Task: estimate the r²SCAN+rVV10 result for the (120) surface of Nb5Sb4 in I4/m.
Answer: surface formation energy 1.2 J m⁻²

Task: estimate the the bands' velocities (r²SCAN, with PBEsol's spin-orbit correction) result for TaMoB2 in Amm2.
Answer: plasma energy ħω_p calculated with r2SCAN, including any SOC shift 5.91 eV

Q: What does r²SCAN's bands fitted to HSE06's (with spin-orbit coupling) give for ordered Cd0.8Zn0.2Te in R3m, no. 160?
A: The bandgap of the input band structure (HSE06 with SOC) is 1.39 eV.

Task: estimate the r2SCAN meta-GGA result for the ZrTaSb (001) surface in I4/mmm, no. 139.
Answer: WF 3.2 eV

Q: What does r²SCAN+U give for BaMo2(PO4)3 in R-3c, no. 167 (remark: the magnetic order is undecided)?
A: The maximum local magnetic moment is 1.47 μB, the magnetisation μ0M is 0.23 T, the absolute spin polarisation at the Fermi level is 100 % and the energy of the lowest non-ferromagnetic order relative to the ferromagnetic state is 3 meV per magnetic atom.

Q: What does r²SCAN+rVV10 give for ordered Mg2Ge0.5Si0.5 in R-3m, no. 166?
A: The ΔHf is -0.3 eV/atom.

Q: What does r²SCAN+U give for Ba3Sr5MnTi7O24 in Cm, no. 8?
A: The phonon mean free path at 50% cumulative lattice thermal conductivity at 300 K (BTE, r2SCAN+U) is 3.2 nm and the four-phonon contribution to the total scattering rate of heat-carrying phonons at 300 K (BTE, r2SCAN+U) is 13.9 %.

Task: estimate the r2SCAN meta-GGA result for CaNiIn4 in Cmcm, no. 63.
Answer: bulk modulus K 62 GPa

Task: estimate the r²SCAN+U result for PtVO4 in Cmmm, no. 65.
Answer: shear modulus μ 113 GPa and modulus of elasticity in tension 297 GPa

In the lab, Bi2Te2S (R-3m) shows a volume of 32.29 Å³/atom (diffraction).
Q: What does r²SCAN+D4 give for tetradymite (Bi2Te2S) in R-3m?
A: The V/N is 32 Å^3/atom.

Measurements on Sn (Fd-3m) find a volume of 34.19 Å³/atom (diffraction).
Q: What does r²SCAN+rVV10 give for alpha-Sn in Fd-3m?
A: The V/N is 35 Å^3/atom.

Q: What does r2SCAN meta-GGA give for TiTa2C2 in C2/c, no. 15?
A: The bulk modulus K is 233 GPa.

Q: What does HSE06 hybrid DFT give for K2BeSnTe4 in I-42m, no. 121?
A: The theoretical bandgap is 1.4 eV.

Task: estimate the r²SCAN+U result for the Ni2V2O7 (10-1) surface in P21/c, no. 14.
Answer: surface formation energy 0.8 J m⁻²

Task: estimate the r2SCAN meta-GGA result for α-BeH2 in Ibam, no. 72.
Answer: r2SCAN-calculated ε_inf 3.13

Task: estimate the r²SCAN+U+rVV10 result for CaTi(BO3)2 in R-3, no. 148.
Answer: volumetric mass density 3.30 g cm⁻³ and energy above the lowest-energy combination of other phases 2 meV atom⁻¹

Task: estimate the r²SCAN+rVV10 result for TaNbO5 in Pnma, no. 62.
Answer: net magnetization 0.0 μ_B/atom

Task: estimate the r2SCAN meta-GGA result for V3C2 in R-3m, no. 166.
Answer: theoretical bandgap 0.0 eV

Task: estimate the Meep, on r²SCAN+rVV10 result for La4Ni3Sb8 in I-42m.
Answer: wire-grid polarizer extinction ratio at 365 nm 26.2 dB and WGP transmission T (λ = 365 nm) 65 %

Q: What does G0W0@r²SCAN give for Mg4VO5 in I4/m, no. 87 (start: r²SCAN)?
A: The r2SCAN+G0W0 band gap is 3.58 eV, the minimum direct quasiparticle gap within a single spin channel (G_0W_0, r²SCAN starting point) is 3.58 eV, the exchange splitting of the conduction band minimum from G0W0 on top of r2SCAN is 0.00 eV and the valence band edge spin splitting (G0W0 on r2SCAN) is 0.00 eV.

Task: estimate the r2SCAN meta-GGA result for the Cu2ZnSiTe2Se2 (20-1) surface in C2, no. 5.
Answer: surface formation energy 0.5 J m⁻²

Task: estimate the r2SCAN meta-GGA result for In2SbTe in P4/mmm.
Answer: volumetric mass density 6.85 g cm⁻³, energy above the lowest-energy combination of other phases 115 meV atom⁻¹, E_coh 2.65 eV/atom and DOS at the Fermi level 0.32 per eV per atom

Q: What does linear response in r²SCAN give for Sc3SiSe2 in Immm, no. 71 (spin-orbit: if heavy)?
A: The EPC constant λ is 0.22.

Q: What does Slack's formula on r²SCAN+rVV10's elastic constants give for pyrite-type ZnSe2?
A: The lattice thermal conductivity at 300 K from the Slack model is 2.9 W/(m K).